| Crystal | Space group | Case | Method | Remark | Result | expt. |
|---|---|---|---|---|---|---|
| YAuSi | P-62m | - | PBEsol | - | lowest ω_opt(Γ) (< 0 if imaginary) 58.51 cm-1 | - |
| ScAsS3 | R3c | - | r2SCAN | - | effective mass of electrons 1.60 mₑ | - |
| Ga5P2Sb3 | Imm2 | constrained to the In5P2Sb3 lattice | r2SCAN | - | mean nearest-neighbor separation 2.635 Å; ⟨d⟩ from the Ga site to its 4 NNs 2.728 Å | - |
| MnP-type platinum monogermanide | Pnma | under biaxial strain of -3% in the (001) plane | PBEsol | - | lowest ω_opt(Γ) (< 0 if imaginary) 62.64 cm-1 | - |
| CuAg | P-6m2 | - | BEEF-vdW | - | atomic volume 16 Å³ per atom | - |
| Si4Ge3Sn | Cm | under biaxial strain of -1% in the (001) plane | HSEsol | doubtful | computed band gap 0.2 eV | - |
| titanium dioxide | C2/m | - | TPSSh | - | atomic volume 12 Å³ per atom | TiO2 (P42/mnm): volume 10.41 Å³/atom (diffraction) |
| W2MoSi2C5 | P3m1 | - | PBEsol+DMFT | - | largest screened d-shell local moment in the paramagnetic phase 0.199 Bohr magnetons; highest instantaneous on-site magnetic moment of the d electrons 1.740 Bohr magnetons; quasiparticle mass renormalization 1.081 | - |
| LiMnSb | P4/nmm | - | HSE06 | not the ground state | computed band gap 0.0 eV | - |
| K2CaCdSb2 | P-4m2 | - | PBEsol | - | Hill shear modulus 13.16 GPa; E_VRH 33.14 GPa; C11 48.30 GPa; C12 10.02 GPa; C13 13.64 GPa | - |
| CdSnBr6 | R-3 | - | PBEsol | - | effective mass of electrons 0.28 mₑ | - |
| BaMgAuGa2 | Imm2 | - | vdW-DF2 | - | electronic density of states near the Fermi level (within about 0.2 eV) 0.549 states/eV per atom | - |